{"compound": "NbS (niobium(II) sulfide)", "space_group": "P6̄m2, hexagonal", "method": "N12-SX", "cell volume per atom [Å³/atom]": 15.1, "measured": "volume = 15.55 Å³/atom (diffraction)"}
{"compound": "Sn₂CdO₂Cl₂", "space_group": "C2/m, monoclinic", "method": "rVV10", "formation energy per atom [eV atom⁻¹]": -1.38}
{"compound": "cubic gallium(III) antimonide", "system": "(111)-plane biaxial strain: +2.4%, cell clamped out of plane", "method": "r²SCAN", "energy difference ΔE with respect to the unstrained lattice [meV per atom]": 13.02, "average in-plane stress (tensile positive) [GPa]": 2.809}
{"compound": "Zr₃Sn", "space_group": "Pm3̄m, cubic", "method": "HISS", "cell volume per atom [Å³/atom]": 22.3, "measured": "Zr3Sn (Pm-3n): volume = 22.31 Å³/atom (diffraction)"}
{"compound": "SnS₂ (stannic sulfide)", "space_group": "Pna2₁, orthorhombic", "method": "GGA-PBEsol", "remark": "without LO-TO splitting", "highest optical phonon frequency at Γ [cm-1]": 360, "measured": "SnS2 (P-3m1): highest zone-centre phonon = 339 cm⁻¹ (single crystal, room-temperature far-infrared reflectivity)"}
{"compound": "HfTeSe₂S₂", "space_group": "P1̄, triclinic", "method": "LDA", "directionally averaged hole effective mass (harmonic mean) [m0]": 0.144}
{"compound": "Ba₂LiAuO₄", "space_group": "P4/mmm, tetragonal", "method": "GGA-PBEsol", "bulk elastic modulus [GPa]": 87}
{"compound": "Ti6Ga2C", "space_group": "P4/mmm", "system": "+2% uniaxial strain along [001], other dimensions held", "method": "HSE", "calculated band-gap energy [eV]": 0.00}